We ran DFT (r2SCAN) on the (10-1) surface plane of monoclinic Zr2Se2S (space group C2/m, No. 12) and found that its E_vac − E_F is 4.1 eV.
When trigonal K2SO3 (space group P-3m1, No. 164) is calculated with strained cells' levels (r2SCAN, without spin-orbit coupling), the conduction-band deformation potential is 0.5 eV.
When Cs2AgSbCl6 double perovskite is calculated with r2SCAN+rVV10, the density ρ is 3.93 g/cm3, the formation energy ΔE_cp relative to the most competing phases is -14 meV per atom and the E_coh is 3.13 eV/atom.
We ran DFT (r2SCAN) on tetragonal Th4Ge3S (space group I4/mmm, No. 139) and found that its energy width of the hyperbolic regime is 0.00 eV, its chroma in the L*a*b* color space is 3, its CIELAB L* is 70, its a* (CIE 1976 L*a*b*) is 3, its color coordinate b* is -1 and its minimum plasma energy over polarizations is 3.12 eV.
As measured, Mg2GeO4 (spinel, Fd-3m) has a refractive index of 1.768 (at 589 nm). We ran r2SCAN with independent particles and HSE06's gap, at long wavelengths on rhombohedral Mg2GeO4 (space group R-3, No. 148) and found that its static birefringence Δn (IPA) is 0.013 and its zero-frequency IPA refractive index n(0) is 1.60.
When Ga4Al2O9 (space group C2/m) (temperature: 300) is calculated with hybrid DFT (HSE06), the lattice thermal cond. κ_latt ∥ c (T = 300 K, HSE06, Boltzmann eq.) is 15.21 W m⁻¹ K⁻¹.
When monoclinic Sc6Te2Se (space group C2/m, No. 12) is calculated with DFT (r2SCAN), the net magnetic moment μ is 0.0 μ_B/atom.
When rhombohedral ordered Hg0.2Cd0.8Te (space group R3m, No. 160) is calculated with strained cells' levels (r2SCAN, without spin-orbit coupling), the deformation potential E_def of the valence band is 2.3 eV.
When lautite (CuAsS) is calculated with Meep, on r2SCAN, the wire-grid polarizer extinction ratio at 248 nm is 19.5 dB and the wire-grid transmittance T at λ = 248 nm is 50 %.
When zinc-blende AlP (space group F-43m, No. 216) is calculated with DFT (r2SCAN), the r2SCAN λ_ep at a hole doping of 0.05 h⁺/atom is 0.288, the r2SCAN ω_ln for hole doping of 0.05 per atom is 26.6 meV, the superconducting critical temperature T_c at a hole doping of 0.05 per atom (anisotropic theory, r2SCAN) is 0.0 K and the r2SCAN T_c for p-type doping of 0.05 holes per atom is 0.0 K.
When rhombohedral ThSc2 (space group R-3m, No. 166) is calculated with DFT (r2SCAN), the rigidity modulus is 37 GPa and the elastic modulus is 90 GPa.
When monoclinic Ba2CaCoNb2F14 (space group C2/c, No. 15) is calculated with r2SCAN+U, the E_form is -3.5 eV/atom.
When orthorhombic MgNiGe (space group Pnma, No. 62) is calculated with DFT (r2SCAN), the compression modulus is 107 GPa.
We ran DFT (r2SCAN) on the (107) surface plane of tetragonal Co2Al3 (space group I4/mmm, No. 139) and found that its E_vac − E_F is 4.4 eV.
We ran r2SCAN+U on Ba2V3O8(OH) (space group P21/m) and found that its net magnetic moment μ is 0.0 μ_B/atom.
When orthorhombic Ca2Ga3Ge (space group Pmm2, No. 25) is calculated with DFT (r2SCAN), the rigidity modulus is 43 GPa and the elastic modulus is 103 GPa.
We ran hybrid DFT (HSE06) on tetragonal AgIn5Te8 (space group P-42m, No. 111) and found that its smallest vertical energy difference, up to 5 eV, between the electron band and the next band near the conduction band edge in HSE06 is 0.06 eV.
As measured, Gd2O3 (Ia-3) has a volume of 15.80 Å³/atom (293 K, diffraction). When Gd2O3 (space group R-3) is calculated with DFT (r2SCAN), the atomic volume is 16 Å³/atom.
Experimentally, LaCuTeS (P21/c) has a volume of 23.46 Å³/atom (153 K, diffraction). We ran r2SCAN+rVV10 on monoclinic LaCuTeS (space group P21/c, No. 14) and found that its atomic volume is 23 Å³/atom.
We ran r2SCAN, with independent particles on tetragonal YMn2Pd9 (space group P4/mmm, No. 123) and found that its film extinction coefficient at 193 nm is 1.82 and its refractive index n of the film at 193 nm is 1.10.
We ran DFT (r2SCAN) on cubic Ca6HfS8 (space group Fm-3m, No. 225) and found that its r2SCAN Boltzmann-transport lattice thermal conductivity κ_l along the best-conducting direction at 300 K is 5.46 W m⁻¹ K⁻¹.
We ran Boltzmann equation in r2SCAN on trigonal Fe2Al4O9 (space group P-3c1, No. 165) (temperature: 300) and found that its mean fractional phonon linewidth at T = 300 K from r²SCAN Boltzmann transport calculations is 1.29 % and its off-diagonal share of the lattice thermal conductivity at 300 K from r2SCAN Boltzmann transport is 5.99 %.
When the (110) surface plane of tetragonal Hf5VSi4 (space group P4/m, No. 83) is calculated with DFT (r2SCAN), the surface energy is 2.3 J/m^2.
When TlPb4Se5 (space group I4/m) is calculated with r2SCAN, from the Fermi surface, the mean plasma frequency is 2.27 eV.
When monoclinic AgZnGaS3 (space group Cm, No. 8) is calculated with DFT (r2SCAN), the density ρ is 4.49 g/cm3, the formation energy ΔE_cp relative to the most competing phases is 22 meV per atom and the E_coh is 3.39 eV/atom.
We ran r2SCAN+rVV10 on tetragonal ordered Mg0.2Zn0.8S (space group I-4, No. 82) and found that its density ρ is 3.71 g/cm3, its formation energy ΔE_cp relative to the most competing phases is 20 meV per atom and its E_coh is 3.49 eV/atom.
When orthorhombic Al2HfO5 (space group Cmcm, No. 63) is calculated with PBE0, the computed bandgap energy is 7.6 eV.
When cubic ScCu4Sn (space group F-43m, No. 216) is calculated with DFT (r2SCAN), the atomic volume is 15 Å³/atom.
We ran ensemble Monte Carlo (on r2SCAN's valleys corrected by HSE06) on alpha-SnSe (space group Pnma, No. 62) (remark: with couplings borrowed from higher states) and found that its drift velocity of electrons in an electric field of 100 kV/cm is 0.57 10⁷ cm/s.
When rhombohedral ZnAlSbTe (space group R3m, No. 160) (gap: own, wavelength: 589, thickness: 500) is calculated with r2SCAN with independent particles and r2SCANh's gap, where absorption reaches 1 per μm, the photon energy at α = 1 × 10⁴ cm⁻¹ is 2.37 eV.
When rhombohedral InGeSe (space group R-3m, No. 166) is calculated with HSE06 with spin-orbit coupling where it matters, over all directions, the effective mass of electrons is 0.08 m_e.
When rhombohedral AlSiP (space group R3m, No. 160) is calculated with strained cells' levels (r2SCAN, without spin-orbit coupling), the conduction-band deformation potential is 4.7 eV.